crystal; space group; system; method; remark; result; experimental value
TiN; Fm-3m; on the lattice of ZrN; DFT (PBE); -; "total DOS at the Fermi energy 0.610 states/eV per atom; mean Fermi speed 5.313 10⁵ m/s"; -
cristobalite-like boron phosphate; -; (001)-plane biaxial strain: -1%; DFT (PBE); -; static dielectric constant κ 5.0; -
RuAl2B6; R-3m; -; MACE-MPA-0 (machine-learned potential); -; "elastic constant C44 17.89 GPa; VRH Poisson's ratio 0.403"; -
ordered CaZr0.5Ti0.5O3; P4/mmm; -; DFT (PBEsol); -; frequency of the lowest Γ-point optical mode (negative values denote imaginary frequencies) -239.8 1/cm; -
InB2Sb3; Imm2; -; PET-MAD-S 1.6 (machine-learned potential); -; formation energy per atom 0.28 eV/atom; -
ordered In0.5GaAl0.5O3; R3; -; DFT (PBE); doubtful: it includes the strain energy of another functional's geometry; formation energy per atom -2.01 eV/atom; -
ordered NbSe0.5Te1.5; P3m1; -; rev-vdW-DF2; -; B_0 38 GPa; -
Zr2CN; R-3m; -; PET-MAD-S 1.6 (machine-learned potential); -; V/N 12.6 Å³/atom; -
MoReSe4; P-6m2; P = 2 GPa; optB88-vdW; -; V/N 20.6 Å³/atom; -
ordered In0.5Ga0.5P0.5Sb0.5; R3m; (0001)-plane biaxial strain: -0.5%; DFT (PBEsol); -; frequency of the lowest Γ-point optical mode (negative values denote imaginary frequencies) 29.03 1/cm; -
quartz (silica); P3221; -; DFT (PBEsol); -; V/N 12.9 Å³/atom; volume 12.55 Å³/atom (diffraction)
Ni3Sn2Sb2; C2/m; -; DFT (PBE); -; "a-axis lattice constant 12.34 angstrom; b 4.095 angstrom; c-axis lattice parameter 5.305 angstrom; ρ_calc 8.340 g/cm3; mean nearest-neighbour distance 2.596 angstrom; β (conventional cell) 102.5 degrees"; -
LiInPCl; R3m; -; HSE06@PBE; -; calculated energy band gap 1.65 eV; -
ordered CdTe0.5S0.5; P-4m2; -; hybrid DFT (HSE06); -; calculated energy band gap 1.43 eV; -
HfPtS4; P2/m; -2.4% biaxial strain in the (100) plane; PBE+D3(BJ); doubtful; "mean clamped-ion dielectric constant 13.00; isotropically averaged refractive index n(λ → ∞) 3.606"; -
Au2V3S6Te; P-62m; -; vdW-DF-cx; -; V/N 17.2 Å³/atom; -
MnIrSi; Pnma; in the unit cell of MnCoSi; DFT (PBEsol); -; "DOS near E_F (about ±0.4 eV) 0.713 states/eV per atom; degree of spin polarisation around E_F -10.72 %; largest single-site spin moment (m_max) 2.213 μ_B"; -
Au2AlPbO4; P-6m2; (0001)-plane biaxial strain: +1%; DFT (PBE); -; strain perpendicular to the (0001) plane -0.558 %; -
Ge5Si3; Cm; -3% uniaxial strain along [010], other dimensions held; GFN1-xTB (tight binding); -; "elastic strain energy 9.304 meV atom⁻¹; σ_uniaxial (tensile > 0) -4.288 GPa"; -
ordered Ga0.5Al0.5N; R3m; (0001)-plane biaxial strain: +1%; DFT-LDA; -; electron effective mass m* 0.23 m₀; -
Mo3ReS8; P-6m2; -; PBE+D3(BJ); -; "a-axis lattice constant 3.145 angstrom; c-axis lattice parameter 24.00 angstrom; ρ_calc 5.901 g/cm3; mean nearest-neighbour distance 2.398 angstrom"; -
montroydite (HgO); Pnma; +1.5% shear strain between [001] and [100]; PBEsol+D3(BJ); -; hole effective mass (harmonic mean over directions) 1.238 m₀; -
Hf3Si3N8; R3; -; TPSS; -; hole effective mass (harmonic mean over directions) 1.583 m₀; -
1T-platinum diselenide; -; uniaxial strain ε = +2.4% along [1-100]; PBE+D3(BJ); -; ⟨ε_⊥⟩ -0.886 %; -